SnAg7 in Fmmm was studied in HSE06 hybrid DFT, where its volume equals 18.4 Å³ per atom.
Rh2AgCu3 in P4/mmm was studied in PET-OMat-S (machine-learned potential), where its shear modulus (Hill average) equals 48.61 GPa, its Young's modulus (Hill average) equals 131.8 GPa, its elastic constant C11 equals 211.6 GPa, its elastic constant C12 equals 112.0 GPa, its elastic constant C13 equals 139.7 GPa and its elastic constant C33 equals 165.1 GPa.
Within PET-MAD-S 1.6 (machine-learned potential), ordered Zr0.5Ti1.5BiP in P3m1 is found to have a lowest optical phonon at the zone centre (negative if imaginary) of 73.01 cm⁻¹.
Within DFT (PBEsol), VNiO4 in Imma (+1.2% (001) biaxial strain) is found to have a magnetic moment of 0.01 μB per atom.
HfPbSiO5 in C2/c (-0.75% (100) biaxial strain) was studied in r2SCAN meta-GGA, where its longest distance from O to its first shell of neighbours equals 1.984 Å and its strain normal to the (100) plane equals 0.321 %.
Within HSE06 hybrid DFT, CrNbHfN3 in C2/c is found to have a density of states within about 0.4 eV of the Fermi level of 0.214 states/eV per atom, a spin polarisation near the Fermi level of 19.08 % and a largest spin moment on one atom of 2.772 μB.
ZrPt2In5 in I4/mmm was studied in PET-OMat-S (machine-learned potential), where its formation energy equals -0.32 eV per atom.
ordered Ge0.125Si0.875 in R-3m (+1.6% (0001) biaxial strain) was studied in r2SCAN meta-GGA, where its strain normal to the (0001) plane equals -0.640 %.
Within LDA (VWN), Ti2Cr in I4/mmm (-1.5% biaxial strain in the (001) plane) is found to have a density of states within about 0.2 eV of the Fermi level of 1.759 states/eV per atom and a mean Fermi velocity of 2.381 10⁵ m/s.
Within PBEsol+DMFT, CuCo2Zr2 in Immm is found to have a largest lasting moment of a d shell in the paramagnet of 0.179 μB, a largest instantaneous moment of a d shell of 1.434 μB and a mass enhancement of the quasiparticles of 1.217.
VLuNO in P4/mmm (+3% (001) biaxial strain) was studied in r2SCAN meta-GGA, where its volume equals 12.3 Å³ per atom.
Ce3GeN in Pm-3m was studied in DFT (PBEsol), where its magnetic moment equals 0.32 μB per atom.
TiMg6O8 in Fm-3m was studied in HSE06 hybrid DFT, where its calculated band gap equals 5.52 eV.
C15H7Cl2N4O2 in P2_1/c was studied in r2SCAN+D4 (remark: doubtful: the cell isn't fully relaxed), where its electron effective mass equals 1.08 electron masses.
Within DFT (PBEsol), LaPdPb2 in Cmcm is found to have a formation energy of -0.52 eV per atom.
NbTiSn2Se8 in C2/m was studied in DFT (PBEsol), where its calculated band gap equals 0.00 eV.
Within DFT-LDA, nickeline (NiAs) (+1.5% (0001) biaxial strain) is found to have a volume of 13.8 Å³ per atom. In the lab, unstrained NiAs (P63/mmc) shows a volume of 14.07 Å³/atom (diffraction).
Al2SrCa2As4 in C2/m (sheared by +2.25% between the [001] and [010] axes) was studied in DFT (PBEsol), where its mean distance to the nearest neighbour equals 2.650 Å, its shortest distance from As to its first shell of neighbours equals 2.441 Å and its longest distance from As to its first shell of neighbours equals 2.575 Å.
C4H4I2HgN2 in C2/c was studied in r2SCAN+D3(BJ), where its electron effective mass equals 0.70 electron masses.
Within HSE06+D3(BJ), Zr2TiS5Se in Cm (-0.75% (001) biaxial strain) is found to have a calculated band gap of 1.15 eV.
Mn2FeCoO4 in I-4 was studied in HSE06 hybrid DFT (remark: not the ground state), where its largest spin moment on one atom equals 4.178 μB.
Ga3NbZr4 in I4/mmm was studied in r2SCAN meta-GGA, where its formation energy equals -0.47 eV per atom.
Within HSE06+D3(BJ), LaH2Br in R-3m (in the unit cell of LaH2I) is found to have a calculated smallest direct gap of 3.507 eV and a hole mass (harmonic mean over directions) of 0.490 m_e.
LaTiSc2O6 in R3 was studied in DFT (PBEsol), where its density of states within about 0.2 eV of the Fermi level equals 0.525 states/eV per atom, its spin polarisation near the Fermi level equals 98.48 % and its largest spin moment on one atom equals 0.696 μB.
RuAl2 in I4/mmm (-0.75% biaxial strain in the (100) plane) was studied in HSE06 hybrid DFT, where its energy relative to the unstrained cell equals 1.693 meV/atom and its mean in-plane stress, positive in tension equals -2.836 GPa.
Within DFT (PBEsol), Pd3Ir4V in I4/mmm (in the unit cell of VIr4Ni3) is found to have a calculated band gap of 0.00 eV.
infinite-layer NiLaO2 was studied in mBEEF, where its density of states within about 0.2 eV of the Fermi level equals 0.107 states/eV per atom and its spin polarisation near the Fermi level equals 62.28 %.
Pb5CoGd in P4/mmm (+2% (001) biaxial strain) was studied in DFT (PBEsol), where its density of states within about 0.2 eV of the Fermi level equals 0.670 states/eV per atom, its spin polarisation near the Fermi level equals -28.91 %, its largest spin moment on one atom equals 6.924 μB, its energy relative to the unstrained cell equals 5.302 meV/atom and its mean in-plane stress, positive in tension equals 1.686 GPa.
Y2SeO6 in I-42m (-2% (110) biaxial strain) was studied in r2SCAN meta-GGA, where its volume equals 13.2 Å³ per atom.
Within PET-MAD-S 1.6+D3(BJ) (machine-learned potential), C14H14Cl2HgN2O in P-1 is found to have a volume of 11.0 Å³ per atom. When it is measured, the volume is 11.55 Å³/atom (293 K, diffraction).
SrLi2GeSe4 in I-42m was studied in AM05, where its calculated smallest direct gap equals 1.218 eV.
Within rMS-RPBEl, Ba2CdAuZn4 in Pm (on the lattice of Ca2CdAuZn4) is found to have a density of states within about 0.2 eV of the Fermi level of 0.506 states/eV per atom.